{"compound": "WSTe", "space_group": "R3m", "system": "sheet, 2 layers", "method": "HSE06", "computed band gap [eV]": 0.55}
{"compound": "Se", "space_group": "C2", "method": "PW91", "computed band gap [eV]": 0.26, "experiment": "Se (P3121): band gap = 1.8 eV (0 K)"}
{"compound": "orthorhombic stannous selenide", "space_group": "Pnma", "system": "sheet, 2-layer-thick film", "method": "HSE06@PBE", "computed band gap [eV]": 1.25, "experiment": "SnSe (alpha phase monolayer, staggered black-phosphorus type, Pnma): band gap = 2.12 eV (monolayer, film, 4.2 K, scanning tunneling spectroscopy)"}
{"compound": "zinc-blende Si0.5Ge0.5 (110)", "system": "9.8 Å film with H-terminated surfaces", "method": "PBE", "computed band gap [eV]": 1.08, "experiment": "Si0.5Ge0.5 (alloy, amorphous): optical gap = 1.45 eV (film, hydrogenated a-Si,Ge:H, about 50 at.% Ge, glow discharge, Tauc plot)"}
{"compound": "Cu3TaSeS3", "space_group": "R3m", "method": "LDA", "computed band gap [eV]": 1.77}
{"compound": "PtNiSi2", "space_group": "Pmc21", "method": "rVV10", "computed band gap [eV]": 0.00}
{"compound": "R8 germanium (10-10)", "system": "6.5 Å film with H-terminated surfaces", "method": "r²SCAN", "computed band gap [eV]": 1.08}
{"compound": "6H-cadmium diiodide", "space_group": "P3m1", "system": "sheet, 4-layer-thick film", "method": "r2SCAN+D4", "computed band gap [eV]": 2.70, "experiment": "bulk CdI2 (phase not stated): band gap = 3.48 eV"}
{"compound": "WMoS2Se2", "space_group": "Cm", "system": "sheet, 1-layer", "method": "HSE06@PBE", "computed band gap [eV]": 2.29, "experiment": "WMoS2Se2 (alloy, P63/mmc): optical gap = 1.74 eV (nanostructure, UV-Vis absorbance)"}
{"compound": "ordered W0.5Mo0.5O3", "space_group": "Pm", "system": "sheet, 2-layer-thick film", "method": "PBE0@PBE", "computed band gap [eV]": 2.92}
{"compound": "Ni2In3 (0001)", "space_group": "P-3m1", "system": "5.3 Å thick film", "method": "PW91", "computed band gap [eV]": 0.00}
{"compound": "NbMoAs4 (100)", "space_group": "C2/m", "system": "16.8 Å thick film", "method": "PBE", "computed band gap [eV]": 0.00}
{"compound": "ZrPtS2Se2", "space_group": "Pm", "system": "sheet, 1 layer", "method": "r2SCAN+rVV10", "computed band gap [eV]": 0.83}
{"compound": "Ni3Zn2Sn2 (001)", "space_group": "C2/m", "system": "14.1 Å thick film", "method": "LDA", "computed band gap [eV]": 0.00}
{"compound": "AlNbO4 (aluminum orthoniobate)", "space_group": "Cmmm", "system": "(010) slab, 12.9 Å thick film", "method": "PBE", "computed band gap [eV]": 1.54}
{"compound": "V2Fe2BiAs", "space_group": "P-4m2", "method": "GW (G₀W₀@PBE)", "computed band gap [eV]": 0.35}
{"compound": "LuInGaAlO6", "space_group": "Cm", "method": "PBE", "computed band gap [eV]": 2.24}
{"compound": "TaAsCl", "space_group": "R3m", "system": "sheet, 2-layer-thick film", "method": "r²SCAN", "computed band gap [eV]": 0.00}
{"compound": "Al2O3 (aluminum(III) oxide)", "space_group": "R3m", "system": "(11-20) slab, 10.6 Å thick film", "method": "PBE", "computed band gap [eV]": 3.45, "experiment": "bulk Al2O3 (α, R-3c): band gap = 8.8 eV (300 K)"}
{"compound": "alpha-quartz silicon(IV) oxide (0001)", "space_group": "P3121", "system": "5.5 Å thick film", "method": "HSE06@PBE", "computed band gap [eV]": 5.22, "experiment": "SiO2 (P3221): optical gap = 8.5 eV (the onset of absorption, not the exciton's peak, at 80 K, by optical absorption, on a single crystal)"}
{"compound": "quartz-type germanium(IV) oxide (0001)", "system": "9.4 Å thick film", "method": "PBE", "computed band gap [eV]": 3.17, "experiment": "bulk GeO2 (hexagonal, quartz type, P3121): band gap = 6.6 eV"}
{"compound": "β-trisilicon tetranitride", "method": "PBE0@PBE", "computed band gap [eV]": 6.45, "experiment": "Si3N4 (amorphous): band gap = 5.0 eV (298 K)"}
{"compound": "HfSeTe", "space_group": "P-3m1", "system": "sheet, 1-layer", "method": "r²SCAN", "computed band gap [eV]": 0.00}
{"compound": "CoAl (cobalt monoaluminide)", "space_group": "Pmmn", "method": "PBE", "computed band gap [eV]": 0.00, "experiment": "CoAl (Pm-3m): band gap = 0 eV (metallic, no gap)"}